Crystal & Space group & System & observed & Functional & Remark & Result \\
\hline
Mg14 Sb1 Sn1 & Amm2, #38 & (001) biaxial strain, ε$_∥$ = +2.4%, ε$_⊥$ = 0 & - & GGA-PBEsol & - & density of states within about 0.4 eV of the Fermi level 0.420 states/eV per atom; mean in-plane stress, positive in tension 2.088 GPa \\
Ga3 In5 Ni4 & P$\bar{4}$3m, #215 & cell parameters taken from Pt$_4$In$_5$Ga$_3$ & - & GGA-PBEsol & doubtful & density of states within about 0.4 eV of the Fermi level 0.483 states/eV per atom \\
C1 Hf2 N1 & C2/m, #12 & ordered C2/m structure & - & GGA-PBE & - & density of states within about 0.4 eV of the Fermi level 0.207 states/eV per atom \\
ZrMo2N3 & P6322 & +2.4% biaxial strain in the (11-20) plane, other dimensions held & - & r²SCAN & - & density of states within about 0.4 eV of the Fermi level 0.403 states/eV per atom \\
Mo2 Nb2 Se7 Te1 & P3m1, #156 & - & - & GFN1-xTB (tight binding) & - & density of states within about 0.4 eV of the Fermi level 0.547 states/eV per atom \\
B2 PdMn & Pm-3m & +1.5% biaxial strain in the (110) plane & unstrained PdMn (CuAuI type, P4/mmm): ordered moment = 4.4 μB (for Mn, 298 K, neutron diffraction) & GGA-PBEsol & - & density of states within about 0.4 eV of the Fermi level 0.588 states/eV per atom; largest spin moment on one atom 3.802 μB; energy relative to the unstrained cell 4.120 meV/atom; mean in-plane stress, positive in tension 3.137 GPa \\
N3 Ti1 Zr2 & P2$_1$/m, #11 & (010) biaxial strain, ε$_∥$ = +2%, ε$_⊥$ = 0 & - & r²SCAN & - & density of states within about 0.4 eV of the Fermi level 0.373 states/eV per atom \\
C2 Si1 Ta1 Ti2 & P$\bar{6}$m2, #187 & -0.8% [11$\bar{2}$0] uniaxial strain & - & AM05 & - & density of states within about 0.4 eV of the Fermi level 0.361 states/eV per atom \\
Co1 Fe9 Pt2 & P4/mmm, #123 & - & - & r²SCAN & - & density of states within about 0.4 eV of the Fermi level 0.552 states/eV per atom; spin polarisation near the Fermi level -53.29 %; largest spin moment on one atom 3.051 μB \\
hexagonal Laves phase ScFe$_2$ & - & +1% equibiaxial strain in (0001) & - & GGA-PBEsol & - & density of states within about 0.4 eV of the Fermi level 0.943 states/eV per atom; spin polarisation near the Fermi level 5.69 %; largest spin moment on one atom 1.567 μB; energy relative to the unstrained cell 2.150 meV/atom; mean in-plane stress, positive in tension 2.801 GPa \\
Ag5 In3 Sb4 & Pmm2, #25 & - & - & r²SCAN & - & density of states within about 0.4 eV of the Fermi level 0.353 states/eV per atom \\
ZrTi3Si8 & Amm2 & - & - & rev-vdW-DF2 & doubtful: the average over energy may be far from the value at the Fermi level itself, and can even change the other way & density of states within about 0.4 eV of the Fermi level 0.294 states/eV per atom \\
Nb3WO8 & Cmmm & +2% biaxial strain in the (010) plane & - & r²SCAN & - & density of states within about 0.4 eV of the Fermi level 0.435 states/eV per atom; energy relative to the unstrained cell 16.60 meV/atom; mean in-plane stress, positive in tension 11.23 GPa \\
Cu5 In3 O4 & Cm, #8 & - & - & LDA & doubtful: the average over energy may be far from the value at the Fermi level itself, and can even change the other way & density of states within about 0.4 eV of the Fermi level 0.194 states/eV per atom \\
Be12 Co1 & I4/mmm, #139 & -0.5% equibiaxial strain in (001) & - & r²SCAN & - & density of states within about 0.4 eV of the Fermi level 0.155 states/eV per atom \\
Fe4 Sc1 Ta1 & P$\bar{6}$m2, #187 & ferromagnetic order & Fe4 Sc1 Ta1 (alloy, P63/mmc): ordered moment = 0.32 μB (for Fe, 1.5 K, neutron powder diffraction) & GGA-PBE & - & density of states within about 0.4 eV of the Fermi level 0.983 states/eV per atom; spin polarisation near the Fermi level -6.38 %; largest spin moment on one atom 1.661 μB \\
Mo6CaS8 & R-3 & +1.6% uniaxial strain along [0001], other dimensions held & - & revTPSS & doubtful & density of states within about 0.4 eV of the Fermi level 0.456 states/eV per atom \\
Co3 Ni1 Si8 & Cmmm, #65 & P = 8 GPa & - & rSCAN & - & density of states within about 0.4 eV of the Fermi level 0.249 states/eV per atom \\
S10 Ta3 V1 & Cm, #8 & - & - & r2SCAN+rVV10 & - & density of states within about 0.4 eV of the Fermi level 0.340 states/eV per atom \\
C3 Nb1 Ta1 Ti1 & P3m1, #156 & - & - & GGA-PBE & - & density of states within about 0.4 eV of the Fermi level 0.326 states/eV per atom; energy relative to the P-3m1 order with 33% unlike pairs -0.644 meV/atom \\
Nb1 S4 Te4 W3 & Pm, #6 & -1.2% equibiaxial strain in (010) & - & PBE+D3(BJ) & - & density of states within about 0.4 eV of the Fermi level 0.340 states/eV per atom; energy relative to the unstrained cell 1.823 meV/atom; mean in-plane stress, positive in tension -1.283 GPa \\
cobalt orthosilicate & Fd$\bar{3}$m, #227 & P = 4 GPa & Co2SiO4 (olivine, Pnma) at ambient pressure: ordered moment = 3.37 μB (single crystal, for Co, 2.5 K, Co2 site (x,1/4,z), total moment, single-crystal neutron diffraction) & GGA-PBE & - & density of states within about 0.4 eV of the Fermi level 0.584 states/eV per atom; spin polarisation near the Fermi level -97.41 %; largest spin moment on one atom 2.590 μB \\
C6 Ta5 Ti1 & C2/m, #12 & - & - & r²SCAN & - & density of states within about 0.4 eV of the Fermi level 0.302 states/eV per atom \\
LuFe6Ge3Si3 & P-6m2 & spins alternating (0001) planes & - & AM05 & - & density of states within about 0.4 eV of the Fermi level 0.755 states/eV per atom; largest spin moment on one atom 1.364 μB \\